Ga4N2AsSb (P3m1, #156)
functional: r2SCAN
remark: without LO-TO splitting
highest phonon wavenumber at q = 0 (without LO–TO splitting): 698 1/cm

gray As (R-3m), -3% uniaxial strain along [11-20]
functional: HSE06+D3(BJ)
remark: without LO-TO splitting
highest phonon wavenumber at q = 0 (without LO–TO splitting): 269 1/cm
measured: unstrained As (R-3m): highest zone-centre phonon 255.7 cm⁻¹ (single crystal, Raman scattering at room temperature)

ScSi2 (scandium disilicide) (Cmcm, #63)
functional: PET-OMAD-S (machine-learned potential)
remark: without LO-TO splitting
highest phonon wavenumber at q = 0 (without LO–TO splitting): 431 1/cm

AlB3P2Sb2 (Cmm2), at 12 GPa
functional: PBEsol
remark: without LO-TO splitting
highest phonon wavenumber at q = 0 (without LO–TO splitting): 691 1/cm

MoPtAl2 (P4/mmm), on the lattice of MoCuAl2
functional: PBEsol
remark: doubtful: differences from other cells or methods may come from unequal k-meshes, smearings or other settings; without LO-TO splitting
highest phonon wavenumber at q = 0 (without LO–TO splitting): 386 1/cm

Ti2As3S (P4mm, #99)
functional: PBEsol
remark: without LO-TO splitting
highest phonon wavenumber at q = 0 (without LO–TO splitting): 320 1/cm

AuPt2Zn (P4/mmm)
functional: HSE06
remark: without LO-TO splitting
highest phonon wavenumber at q = 0 (without LO–TO splitting): 180 1/cm

Te4Sb3AsCl4 (Cm, #8), -3% equibiaxial strain in (001)
functional: LDA
remark: without LO-TO splitting
highest phonon wavenumber at q = 0 (without LO–TO splitting): 217 1/cm